[GGA-PBEsol] YB12 in Fm-3m, #225: density = 3.502 g/cm^3, average nearest-neighbor distance = 1.794 angstrom, unit cell dimension a = 7.457 angstrom, average distance from the Y site to its 24 nearest neighbors = 2.772 angstrom [lab value: density = 3.44 g/cm³ (cubic), a = 7.5 Å]
[GGA-PBE] cubic perovskite NbCaO3: density = 4.621 g/cm^3, average nearest-neighbor distance = 2.177 angstrom, unit cell dimension a = 4.021 angstrom, average distance from the Ca site to its 12 nearest neighbors = 2.844 angstrom